Computed values

compound  space group  case  measured  method  result
As7 In24 Rh1 Se24  Cm  -  -  r2SCAN+rVV10  formation energy from the elements -0.53 eV/atom
Ag1 As3 Sn2  Cc  -  -  r2SCAN+rVV10  calculated density 5.77 g cm⁻³; energy above the lowest-energy combination of other phases 39 meV atom⁻¹; cohesive energy E$_{c}$ 3.24 eV/atom; total density of states (TDOS) at E$_{F}$ 0.02 per eV per atom
Li1 O4 Rb2 V1  Cmc2$_{1}$  hydrogen in an interstitial position  -  r2SCAN, against HSE06's band edges  donor CTL below the CB minimum 1.82 eV; deepest defect level measured from the nearest band edge 1.82 eV; acceptor ionization energy 4.25 eV; H⁺ interstitial formation energy at the top of the valence band (chemical potential from H$_{2}$ gas) -1.60 eV
Fe2 Ni3  C2/m  -  -  r2SCAN+rVV10  calculated band gap 0.00 eV
Cu2 Si1 Te3  Cc  -  -  r2SCAN+rVV10  formation energy from the elements -0.09 eV/atom
Co3Pd  P63/mmc  (0001) surface  -  r²SCAN  specific surface energy 2.04 J m-2
C1 Cs1 N1 S1  Pnma  -  bulk modulus = 13.2 GPa (adiabatic)  r2SCAN+rVV10  incompressibility 17 GPa
MgCdS2  P-4m2  C on S's site  -  r2SCAN, against HSE06's band edges  donor CTL below the CB minimum 2.21 eV; acceptor ionization energy 1.71 eV